DFT results

## CdSnO3 (No. 148), at 10 GPa
DFT (PBEsol) results
volume: 12 Å³/atom

## hexagonal-diamond Ge, +3% biaxial strain in the (11-20) plane
DFT-LDA results
volume: 23 Å³/atom
experiment: unstrained Ge (Fd-3m): volume = 22.64 Å³/atom (298 K, diffraction)

## C5N4 (R3c), at 3 GPa
rev-vdW-DF2 results
volume: 12 Å³/atom

## Au6InSb (No. 139)
HSE06 hybrid DFT results
computed band gap: 0.0 eV